First-principles data

Nb2CoRuAl (space group C2/c) by optB88-vdW (remark: doubtful: it includes the strain energy of another functional's geometry) → formation energy referenced to the Immm phases of Nb2Co2Al and Nb2Ru2Al -6.086 meV/atom
Sc3Cu3SiGe2 (space group P31m), platinum-for-copper substitution, substitution level 1/9 by DFT (PBEsol) → substitution energy -1.2 eV
AgAuPdSn (11-20) (space group P3m1), 9.2 Å thick layer by DFT (r2SCAN) → ⟨dNN⟩ 2.663 Å, slab thickness d between the centres of the outermost atoms 8.793 Å, closest atom–atom distance 2.550 Å
ZrIrRhIn (space group I-4m2), neutral iridium vacancy, calculated in a cell of 32 atoms by DFT (r2SCAN) → density of states within about 0.4 eV of the Fermi energy 0.337 states/eV per atom
Ti4Mo3Al9 (space group P4/mmm), neutral titanium vacancy (site 2 of 3), 32-atom supercell, elemental reference states by hybrid DFT (HSE06) (remark: doubtful: it includes the strain energy of another functional's geometry) → energy of formation 1.6 eV
CsPb2Cl5 (space group Immm) by r2SCAN+rVV10 → reciprocal of the direction-averaged inverse hole effective mass 1.688 m₀
CdZnSSe (space group Pm), neutral selenium vacancy (site 2 of 4), calculated in a cell of 32 atoms by hybrid DFT (HSE06) → calculated maximum gap around the Fermi energy 2.068 eV, calculated ε(lowest unoccupied) − ε(highest occupied) 2.068 eV [experimental value: Cd0.5Zn0.5S0.5Se0.5 (wurtzite, P63mc): band gap 2.43 eV (film, 300 K, optical transmission)]
FeNi5Ga2 (space group I4/mmm), (100) surface, 3.7 Å film by hybrid DFT (HSE06) (remark: doubtful) → density of states within about 0.2 eV of the Fermi energy 0.224 states/eV per atom, spin polarization around the Fermi energy 19.07 %
ScPt2In (space group P4/mmm) by DFT (PBEsol) → lowest zone-center optical phonon frequency (negative if imaginary) 89.43 1/cm
SrSnZnSb2 (space group Cmc21) by hybrid DFT (HSE06) (remark: doubtful: it includes the strain energy of another functional's geometry) → E_form -0.5 eV atom⁻¹
TiBi4 (100) (space group P4/mcc), 13.9 Å thick layer by hybrid DFT (HSE06) → calculated energy gap 0.0 eV
Fe5PtPdNi3 (010) (space group Amm2), 5.4 Å thick layer by SOGGA → net magnetization 1.8 Bohr magnetons per atom
ZrTa2NbN4 (space group P4mm) by PET-MAD-S 1.6 (machine-learned potential) → lowest zone-center optical phonon frequency (negative if imaginary) 50.20 1/cm
GaB4As5 (100) (space group Imm2), 6.9 Å thick layer by hybrid DFT (HSE06) (remark: doubtful: it includes the strain energy of another functional's geometry) → surface energy 1.1 J/m²
Ca2Cu4AlGe3 (space group C222) by DFT (r2SCAN) → unit cell dimension a 5.711 Å, lattice parameter b 5.714 Å, c-axis lattice parameter 10.47 Å
MgZr6Bi2 (space group P-62m), (10-10) surface, 20.2 Å film by DFT (LDA) (remark: doubtful: it includes the strain energy of another functional's geometry) → surface energy 1.6 J/m²
HfCu4Zn4 (space group I4/mmm), indium-for-zinc substitution, substitution level 1/12 by BLYP → density of states within about 0.4 eV of the Fermi energy 0.349 states/eV per atom
V2Pt3Se5Te5 (space group P1), neutral platinum self-interstitial, calculated in a cell of 30 atoms by r2SCAN+D3(BJ) → largest atomic shift in the host crystal 0.380 Å
Hf2MnRh, (110)-cut slab, about 9 Å thick, with iron in place of the outermost manganese by DFT (PBEsol) → E_vac − EF 4.3 eV
Mg4Cd6SeS3Te6 (space group C2) by hybrid DFT (HSE06) → cell volume per atom 31 A^3/atom
ilmenite cadmium metastannate, vanadium-for-tin substitution, substitution level 1/8 by r2SCAN+D3(BJ) → substitution energy -1.7 eV
Nb4Rh5As5 (space group I-4), antimony-for-arsenic substitution (8-fold site), substitution level 1/15 by DFT (r2SCAN) → substitution energy 0.2 eV
magnesium metasilicate post-perovskite, scandium-for-magnesium substitution, substitution level 1/6 by LAK (remark: doubtful: it includes the strain energy of another functional's geometry) → substitution energy 0.9 eV
A15 wolfram, substitutional silicon impurity (12-fold site), substitution level 1/32 by HISS → density of states within about 0.4 eV of the Fermi energy 0.331 states/eV per atom
Ag4CuAl3 (space group P2/m), (110) surface, 4.9 Å film by N12 → E_vac − EF 4.2 eV
In9Sn2Bi (space group P4/mmm) by DFT (r2SCAN) → density of states within about 0.4 eV of the Fermi energy 0.485 states/eV per atom
CaMgAg2Au3 (space group C2) by BEEF-vdW → density of states within about 0.4 eV of the Fermi energy 0.322 states/eV per atom, formation energy referenced to the I-4m2 phases of CaMgAg5 and CaMgAu5 -44.13 meV/atom
HfSi4Ge2C7 (space group Cm) by PET-OMAD-S (machine-learned potential) → vt (polycrystal) 4.614 km/s, Debye temperature (elastic) 675.4 K
Ta3B4 (space group Immm), molybdenum-for-tantalum substitution (12-fold site), substitution level 1/15 by DFT (r2SCAN) → substitution energy 1.3 eV
NbSe4 (space group C2/c), zirconium-for-niobium substitution, substitution level 1/6 by HISS (remark: doubtful: the cells may differ in a second way, such as a distortion that only some of them made, so their differences needn't come from the stated change) → density of states within about 0.4 eV of the Fermi energy 0.073 states/eV per atom
dicalcium plumbide (space group Pnma), neutral copper interstitial, calculated in a cell of 24 atoms by BEEF-vdW → calculated ε(lowest unoccupied) − ε(highest occupied) 0.000 eV
KGdTe2 (10-10) (space group R-3m), 7.7 Å thick layer by HSE12 → electron affinity χ 3.9 eV